- PdCs₂Br₃Cl [#38]: DFT (r2SCAN) computed band gap 1.71 eV
- MgCu2-type Pd₂Ba, +2.4% biaxial strain parallel to (001): RPBE (remark: doubtful) density of states within about 0.2 eV of the Fermi level 0.253 states/eV per atom
- beta-gallium(II) sulfide: PBE+D3(BJ) volume 21.6 Å³/atom; vs lab value: volume 21.57 Å³/atom (diffraction)
- Ni₃IrSi₈ [#65]: GFN1-xTB (tight binding) (remark: without LO-TO splitting) highest zone-center phonon frequency 295 cm-1
- InSbTeSe [#46], using the InGaTeSe cell parameters: DFT (r2SCAN) density of states within about 0.2 eV of the Fermi level 0.409 states/eV per atom
- Pt₂SnTaTe₈ [#10]: DFT (PBEsol) density of states within about 0.4 eV of the Fermi level 0.561 states/eV per atom
- 2H-Si₀.₅Ge₀.₅, -3.6% strain along [0001], no Poisson relaxation: MACE-MPA-0 (machine-learned potential) energy relative to the unstrained cell 15.81 meV/atom, uniaxial stress, positive in tension -6.549 GPa
- LiNbO2 [P3m1]: PBE+D3(BJ) lattice constant a 2.887 Å, lattice constant c 21.56 Å, density 5.625 g/cm³, mean distance to the nearest neighbour 2.060 Å, shortest distance from O to its first shell of neighbours 1.921 Å, longest distance from O to its first shell of neighbours 2.153 Å
- ordered W₀.₅Mo₀.₅N [#194], +3% biaxial strain parallel to (0001): vdW-DF-cx density of states within about 0.2 eV of the Fermi level 0.394 states/eV per atom
- Ca4Li2PbBi [R-3m]: DFT (LDA) (remark: doubtful) density of states within about 0.2 eV of the Fermi level 0.535 states/eV per atom
- Sn₃AlBa₄ [#25], +2.4% biaxial strain parallel to (001): RPBE computed band gap 0.00 eV
- cubic perovskite cesium thallium trichloride [#225]: DFT (LDA) mean electron effective mass 0.21 m_e
- PbSi₁₁ [#8]: GFN1-xTB (tight binding) bulk modulus 72 GPa
- Co₆Ru [#63]: DFT (PBEsol) formation energy 0.36 eV/atom
- MgZnTe2 [R3m], at 0.5 GPa: PBE0@PBE computed band gap 2.95 eV
- SiC (silicon carbide) [#194], uniaxially strained by +1% along [112̄0]: non-SCC DFTB (tight binding) lowest optical phonon at the zone centre (negative if imaginary) 444.9 cm⁻¹
- In₄CuPd [#97]: WC (remark: doubtful: the k-mesh, or the interpolation on it, may be too coarse) density of states within about 0.2 eV of the Fermi level 0.388 states/eV per atom
- NiMoWTa [#216]: PW91 (remark: doubtful: it includes the strain energy of another functional's geometry) formation energy 0.07 eV/atom
- ordered GeS₀.₄Se₀.₆ [#166]: PET-OMat-S (machine-learned potential) (remark: without LO-TO splitting) highest zone-center phonon frequency 233 cm-1
- VTiBa₂S₆ [#164]: PET-OMat-S (machine-learned potential) formation energy -1.51 eV/atom
- Al₂CuAg [#25]: DFT (PBEsol) formation energy -0.08 eV/atom
- Al₂Cs₂Br₃Cl₃ [#42], using the Cs₂Tl₂Br₃Cl₃ cell parameters: DFT (LDA) (remark: doubtful: a control may not isolate what it is meant to, or may not be quite as described) hole mass (harmonic mean over directions) 1.042 m_e
- MgZnO2 [R-3m]: rigid-ion Morse (force field) energy relative to the C2/m structure -0.61 meV/atom
- YRbOTe [#25]: DFT (PBEsol) density 4.047 g/cm³, mean distance to the nearest neighbour 2.537 Å, lattice constant a 3.880 Å, lattice constant b 5.334 Å, lattice constant c 6.303 Å, mean distance from the Te site to its 2 nearest neighbours 2.947 Å